How well do first-principles methods describe Y5C2I9 (P21/c)?

Volume
- lab: 33.67 Å³/atom (diffraction)
- calculated, r2SCAN+rVV10: 33.71 Å³/atom